Computed values

Within r2SCAN+rVV10, orthorhombic Ni₃SrO₆ (space group Cmcm) is found to have a volume of 12.0 Å³ per atom.

monoclinic VNbF₆ (space group P2₁/c) was studied in r2SCAN+rVV10, where its volume equals 13.8 Å³ per atom.

Within rev-vdW-DF2, orthorhombic germanium monosulfide is found to have an E_form of -0.31 eV per atom. In the lab, it shows a formation enthalpy of -17 kcal/mol, or -0.369 eV/atom (298 K).

monoclinic BiTlCs₂Cl₆ (space group P2₁/c) was studied in r2SCAN+rVV10, where its modulus of rigidity (G) equals 8 GPa and its elastic modulus equals 21 GPa.

Within PBEsol+DMFT at 600 K with U = 7.8 eV and a fixed double counting, CaLaNi10 (space group P6/mmm) (u: 7.8, double counting: fixed, kelvin: 600) is found to have a relative DMFT spectral weight of the magnetic ions at the poorer gap edge (taken as 0 for no gap or a gap set by a wide band) of 0.0 %.

Within r²SCAN, Rh3Tl4In2 (space group I4/mcm) is found to have a calculated E_g of 0.00 eV.

L12 Pt₃Y was studied in GGA-PBE, where its mass density equals 15.98 g/cm^3, its signed distance to the hull of all other phases (positive above) equals -79 meV per atom, its E_coh equals 6.19 eV per atom and its electronic DOS g(E_F) equals 0.80 per eV per atom.

tetragonal lithium hexafluorogermanate (space group P4₂/mnm) was studied in r²SCAN, where its modulus of rigidity (G) equals 35.1 GPa and its elastic modulus equals 88 GPa.

monoclinic Fe₂NiNa₃O₆ (space group C2/m) was studied in r2SCAN+U, where its volume equals 10.4 Å³ per atom.

orthorhombic MnLi₂Se₂ (space group Ibam) was studied in r2SCAN+rVV10, where its highest magnetic moment on any atom equals 4.03 Bohr magnetons, its magnetic polarization J equals 0.00 T and its lowest energy among non-FM spin configurations, referenced to FM equals -239 meV per magnetic atom.

Within r²SCAN, Li2YbO2 (space group P-3m1) is found to have a calculated smallest valence-to-conduction band separation at the same k-point of 0.30 eV.

Within a Pourbaix diagram (r2SCAN, with tabulated energies of ions and oxides), monoclinic U₃ON₂ (space group C2/m) (pH: 7) is found to have a thermodynamic driving force for aqueous decomposition at pH 7 and a potential of 0 V of 1.84 eV per atom, a fraction of non-O, non-H atoms dissolved or released as gas at pH 7 and 0 V of 40 % and a volume ratio of oxygen-containing solid products to the parent phase at pH 7 and 0 V of 1.4.